First-principles data

[HSE06@PBE] gallium aluminum nitride Ga₂AlN₃ (space group No. 156), P3m1 ordered phase, 17% dissimilar pairs: calculated E_gap = 3.4 eV; vs lab value: Ga2AlN3 (alloy, P63mc): band gap 4.09 eV (film, photoluminescence peak)
[LDA] potassium selenide K₂Se₃ (space group No. 36), -1% isotropic strain within the (010) plane: min. optical phonon freq. at Γ (imag. as negative) = 60.91 cm^-1